Computed values

According to PET-OMAD-S (machine-learned potential), orthorhombic Sb2Ga2PAs3 in Pmm2 has an average volume per atom of 26.3 Å³/atom. At the DFT-PBEsol level, orthorhombic TaMnPt2 intermetallic in Fmmm shows an average volume per atom of 14.7 Å³/atom. According to M08-HX, Li2InAlSeS3 in P1 (-0.8% biaxial strain in the (001) plane) has a theoretical minimum direct energy gap of 5.972 eV. At the DFT-r2SCAN level, wurtzite CdSe (-0.5% biaxial strain in the (11-20) plane) shows an average volume per atom of 28.8 Å³/atom. Measurements on unstrained CdSe (P63mc) find a volume of 28.05 Å³/atom (diffraction). According to MACE-MPA-0 (machine-learned potential), cubic PdCuIn2 intermetallic in Fm-3m has a bulk modulus B of 93 GPa. According to DFT-r2SCAN, rhombohedral magnesium lead sulfide (Mg3Pb4S7) in R-3m (+2.25% uniaxial strain along [0001]) has a min. optical phonon freq. at Γ (imag. as negative) of 29.34 cm^-1. According to DFT-r2SCAN, tetragonal BaLa3 intermetallic in P4/mmm has a formation enthalpy of 0.08 eV/atom. At the DFT-HSE06 level, rhombohedral In3AlP3As in R3m shows a theoretical minimum direct energy gap of 1.698 eV.